Cs2TlBr5 (Pnma): theory against experiment

Volume. Calculations give 37.37 Å³/atom with r²SCAN+rVV10. In the lab it is 37.94 Å³/atom (diffraction).